DFT results

tetragonal V₃B₂ in P4/mbm, #127, point defect F_B, 1 in 12 by r2SCAN -> density of states within about 0.4 eV of the Fermi energy 0.386 states/eV per atom
β-InSe in P63/mmc, C substituting for In, 1 in 16 by HSE06+D3(BJ) (remark: doubtful: it includes the strain energy of another functional's geometry) -> energy of substitution 5.63 eV
orthorhombic lithium permanganate in Cmcm, #63 by HSE06 -> calculated largest Eg near the Fermi energy 2.840 eV, calculated electronic gap between occupied and empty levels 2.840 eV
triclinic BaSr₂CrF₈ in P1̄, #2, point defect Cuᵢ⁰, 36-atom cell by r2SCAN -> total magnetization of the cell 11 Bohr magnetons, highest spin moment of any atom 3.248 Bohr magnetons
B1 scandium mononitride by AM05 -> density of states within about 0.4 eV of the Fermi energy 0.043 states/eV per atom
cubic IrRh₃ in Pm3̄m, #221, (111) surface, 6.6 Å film by HSE06 -> work function φ 5.00 eV
tetragonal LaNi₂BiSb in P4/nmm, #129, (100) surface, 9.1 Å film by PBEsol -> density of states within about 0.2 eV of the Fermi energy 0.641 states/eV per atom
orthorhombic BeGeN₂ in Pna2₁, #33, (100) surface, 12.9 Å film by HISS -> VBM depth below vacuum 6.62 eV
hexagonal NaY₃SiS₇ in P6₃, #173, point defect Naᵢ⁰, 24-atom cell, from the pure elements by SCAN (remark: doubtful: it includes the strain energy of another functional's geometry) -> defect formation enthalpy ΔHf 1.76 eV
triclinic NaHg₅S₆ in P1, #1, far pair by LDA (remark: doubtful: it includes the strain energy of another functional's geometry) -> pair binding energy (negative = bound) -0.127 eV
orthorhombic PuOsB₄ in Cmmm, #65, (010) surface, 4.7 Å film by LDA (remark: not the ground state) -> magnetization M 0.66 Bohr magnetons per atom
cubic lithium magnesium nitride in F4̄3m, #216, (110) surface, 8.8 Å film by GW (G₀W₀@r2SCAN) -> calculated smallest direct gap 2.997 eV; vs measured: bulk LiMgN (alloy, Fm-3m): band gap 3.2 eV (photoacoustic spectroscopy)
Cs2K2CdAsP in R3m by mBEEF -> hole eff. mass (directional harmonic avg.) 1.677 m_e, energy of mixing ΔE_mix (reference states: Cs₂K₂CdP₂ and Cs₂K₂CdAs₂, both in space group R3̄m) 0.831 meV per atom
stannite Cu₂CdGeTe₄, point defect Ag_Cu, 1 in 8 by evGW0@r2SCAN (remark: doubtful) -> calculated largest Eg near the Fermi energy 0.270 eV
trigonal Nb₃V₄Sn₂ in P3̄m1, #164, (112̄0) surface, 9.0 Å film by HSE06 (remark: doubtful: it includes the strain energy of another functional's geometry) -> surface energy σ 2.04 J/m2
trigonal Ta₃W₂Mo in P3m1, #156, (112̄0) surface, 9.1 Å film by HSE06 (remark: doubtful: it includes the strain energy of another functional's geometry) -> surface energy σ 3.01 J/m2
tetragonal HfAuAg in P4/nmm, #129 by r2SCAN -> E_form -0.34 eV per atom
rhombohedral Y₂PTe in R3̄m, #166, point defect As_P, 7.69% As by optB88-vdW -> density of states within about 0.4 eV of the Fermi energy 0.363 states/eV per atom
monoclinic Ga₃P₂Sb in Cm, #8 by PBEsol -> volume 22.6 Å^3/atom
orthorhombic cesium copper tribromide in C222₁, #20 by B3LYP -> calculated largest Eg near the Fermi energy 3.229 eV, calculated electronic gap between occupied and empty levels 1.107 eV; vs measured: band gap 1.8 eV (orthorhombic, face-sharing octahedral dimers, powder, 300 K, diffuse reflectance UV-Vis)
MgNiP2O7 in C2, neutral O vacancy (site 3 of 4), 33-atom cell, from the pure elements by HSE06 (remark: doubtful: it includes the strain energy of another functional's geometry) -> defect formation enthalpy ΔHf 4.47 eV
orthorhombic V₂MoGe₆ in C222, #21, (001) surface, 6.6 Å film by PBEsol -> calculated E_gap 0.00 eV
triclinic AgSe₂O₅ in P1̄, #2, point defect Cuᵢ⁰, 32-atom cell, from the pure elements by r2SCAN+D3(BJ) (remark: doubtful: it includes the strain energy of another functional's geometry) -> defect formation enthalpy ΔHf -0.35 eV
KHfS2 in R-3m by PBEsol -> volume 21.2 Å^3/atom